DFT results

When the (100) facet of SrGa4 intermetallic [I4/mmm] (film thickness 4.4 Å) is calculated with PBEsol, the WF is 3.9 eV.

When a sheet of NbS2Se2W [Cm] (2-layer) is calculated with PBE+rVV10L, the near-Fermi-level density of states (DOS, window half-width ≈ 0.2 eV) is 0.539 states/eV per atom.

When B2NP [R3m] is calculated with WC (remark: doubtful: it includes the strain energy of another functional's geometry), the formation energy from the elements is -0.3 eV atom⁻¹.

Measurements on Ag2InLi (Fm-3m) find a volume of 17.72 Å³/atom (diffraction). When Heusler Ag2InLi is calculated with PBE, the atomic volume is 18 A^3/atom.

When the (010) facet of AsGaInP [Pm] (film thickness 14.2 Å) is calculated with PBEsol, the EA is 4.1 eV.

We ran r2SCAN on the tungsten hafnium oxide WHfO4 [Pmn21] (remark: doubtful: it includes the strain energy of another functional's geometry) and found that its formation energy from the elements is -2.7 eV atom⁻¹.

When the (11-20) surface of GeSi3C3Sn [P3m1] (8.4 Å film) is calculated with PET-OMat-S (machine-learned potential), the specific surface energy is 0.9 J m-2.

We ran PBE on the (11-20) facet of C2SiW [P63mc] (film thickness 7.7 Å) and found that its calculated band gap is 0.0 eV.